Computed values

Formula  Symmetry  Case  Theory  Remark  Result  measured
(0001) Sn₃Te₂Se surface  P3̄m1, #164  top layer half a layer of Se, then Sn  r2SCAN+rVV10  -  Se surface-atom displacement along the outward normal, referenced to the slab center 0.11 Å  -
BaBi₂O₄  C2/m, #12  point defect Biᵢ  DD-RSH-CAM  -  (3+/1+) defect level above the top of the valence band 2.82 eV; (3+/1+) defect level below the bottom of the conduction band 1.72 eV  -
VF4  P21/c  (31-1) surface, ending in F (out of V2F2) over 2 F, F, V2F (out of V2F2) and F  r2SCAN+U+rVV10  -  μ_loc (topmost V atoms) 0.73 μB  -
(001) cristobalite-type GeO₂ surface  P4₁2₁2, #92  top layer O, then Ge  DFT (r2SCAN)  -  position of filled surface states above the valence band edge 1.45 eV; average surface stress (fxx + fyy)/2 (positive in tension) -0.2 N/m  -
ZrSnS₃  Pnma, #62  -  r2SCAN+rVV10  -  V/N 24.0 Å3/atom  volume 23.63 Å³/atom (295 K, diffraction)
(100) Bi₃FeO₇ surface  P2₁, #4  top layer 2 Bi, then O  r2SCAN+U  -  Bi surface-atom displacement along the outward normal, referenced to the slab center -0.16 Å  -
V₀.₅Sc₀.₅N  Fm3̄m, #225  substitutionally disordered alloy  DFT (r2SCAN)  -  mean Sc–N NN distance 2.19 Å; mean V–N NN distance 2.14 Å  -
baddeleyite (ZrO₂)  -  Mg_{Zr}-Al_{Zr} pair  hybrid DFT (HSE06)  the host may rearrange around Al_Zr–Mg_Zr(+2); the host may rearrange around Al_Zr–Mg_Zr(+1)  (2+/1+) defect level above the top of the valence band 0.35 eV; (2+/1+) defect level below the bottom of the conduction band 4.86 eV  -